[GGA-PBEsol] Cs3H3KNa2P3 (#146): E_f = -0.33 eV atom⁻¹
[rVV10] I4O3W2 (#12): E_f = -1.37 eV atom⁻¹
[LDA] Ge2NbTi2 (#127) (remark: doubtful: it includes the strain energy of another functional's geometry): E_f = -0.70 eV atom⁻¹
[HSE] BaScAuS3 (Cmcm) (remark: doubtful: it includes the strain energy of another functional's geometry): E_f = -1.63 eV atom⁻¹
[optB88-vdW] Pt5TiV4 (#123) (remark: doubtful: it includes the strain energy of another functional's geometry): E_f = -0.64 eV atom⁻¹
[SOGGA] Ni2Ti3W (#123) (remark: doubtful: it includes the strain energy of another functional's geometry): E_f = -0.24 eV atom⁻¹
[BEEF-vdW] RuSiTa (#62) (remark: doubtful: it includes the strain energy of another functional's geometry): E_f = -0.65 eV atom⁻¹
[SCAN] Ca4MgTe5 (#71) (remark: doubtful: it includes the strain energy of another functional's geometry): E_f = -1.64 eV atom⁻¹
[r²SCAN] Ti4Co16CuNi3 (P-43m) (remark: doubtful): E_f = -0.10 eV atom⁻¹
[PET-MAD-S 1.6 (machine-learned potential)] LiSe2TlZn (#12): E_f = -0.90 eV atom⁻¹
[r²SCAN] ordered ScMnSi0.25Ge0.75 (#6) (remark: not the ground state): E_f = -0.68 eV atom⁻¹
[r²SCAN+rVV10] ordered SiSe0.75S0.25 (#5): E_f = -0.33 eV atom⁻¹
[MS2] Bi3SbY4 (#13) (remark: doubtful: it includes the strain energy of another functional's geometry): E_f = -1.05 eV atom⁻¹
[PET-OMat-S (machine-learned potential)] Cu2GeMgSe4 (#121): E_f = -0.49 eV atom⁻¹
[PET-OMAD-S+D3(BJ) (machine-learned potential)] Al6InSb7 (#160): E_f = -0.02 eV atom⁻¹
[r²SCAN] Y2InN (Cmcm): E_f = -1.23 eV atom⁻¹
[r²SCAN] Ir5Ru4 (#139): E_f = -0.03 eV atom⁻¹
[SevenNet-0 (machine-learned potential)] BaO4U (#57): E_f = -3.27 eV atom⁻¹; vs experiment: formation enthalpy -3.434 eV/atom
[r²SCAN] As6TaW5 (#38): E_f = 0.08 eV atom⁻¹
[HSE] Li5Y3 (Amm2) (remark: doubtful): E_f = 0.17 eV atom⁻¹
[r²SCAN] O8SiSrV2 (#147): E_f = -2.85 eV atom⁻¹
[HSE] Hf5In (P4/mmm) (remark: doubtful: it includes the strain energy of another functional's geometry): E_f = -0.06 eV atom⁻¹
[HSE] CdO7PbTa2 (#74): E_f = -2.37 eV atom⁻¹
[SevenNet-l3i5 (machine-learned potential)] hexagonal Laves phase V2Zr: E_f = 0.02 eV atom⁻¹
[LDA] Sc2Te4Y (#12) (remark: doubtful: it includes the strain energy of another functional's geometry): E_f = -1.35 eV atom⁻¹
[r²SCAN] Ag7AuBi2In4Sb2 (#8): E_f = 0.05 eV atom⁻¹
[vdW-DF3-opt2] ordered Ba2Zn0.5Cd0.5AsSb (#8) (remark: doubtful: it includes the strain energy of another functional's geometry): E_f = -0.93 eV atom⁻¹
[LDA] CuNiO2 (I4122) (remark: doubtful: it includes the strain energy of another functional's geometry): E_f = -0.93 eV atom⁻¹
[MS-PBEl] GeTaTe4 (#36) (remark: doubtful: it includes the strain energy of another functional's geometry): E_f = -0.19 eV atom⁻¹
[r²SCAN+rVV10+SOC] Pb5S3Se3Sn (#156) (remark: doubtful: it includes the strain energy of another functional's geometry): E_f = -0.56 eV atom⁻¹
[LDA] Au3Ge2 (#2) (remark: doubtful: it includes the strain energy of another functional's geometry): E_f = 0.11 eV atom⁻¹
[BEEF-vdW] ordered Mg0.25Cd0.25Zn0.5Te (#160) (remark: doubtful: it includes the strain energy of another functional's geometry): E_f = -0.55 eV atom⁻¹